Q: What does DFT-PBEsol give for tetragonal YAgCs2Br6 (I4/mmm)?
A: The atomic volume is 34.1 Å^3/atom.

Q: What does DFT-PBE give for wurtzite magnesium telluride (+1% biaxial strain in the (11-20) plane)?
A: The atomic volume is 34.8 Å^3/atom.
When unstrained MgTe (P63mc) is measured, the volume is 32.42 Å³/atom (diffraction).